How well do first-principles methods describe Yb (Fm-3m)?

Shear modulus. Calculations give 17.82 GPa with PET-OMat-S (machine-learned potential), 10.45 GPa with GGA-PBEsol and 5.51 GPa with r²SCAN. Measurements give 9.9 GPa (CRC handbook value).

Density. Calculations give 8.18 g/cm³ with r²SCAN. Measurements give 6965 kg/m³, or 6.965 g/cm³ (293 K), 6.98 g/cm³ (fcc), 6.977 g/cm³ (fcc) and 6.972 g/cm³ (printed as specific gravity).

Bulk modulus. Calculations give 21 GPa with r²SCAN and 44.98 GPa with PET-OMat-S (machine-learned potential). Measurements give 13.2 GPa, 13.3 GPa (298 K), 13.5 GPa (300 K) and 13.27 GPa (fcc).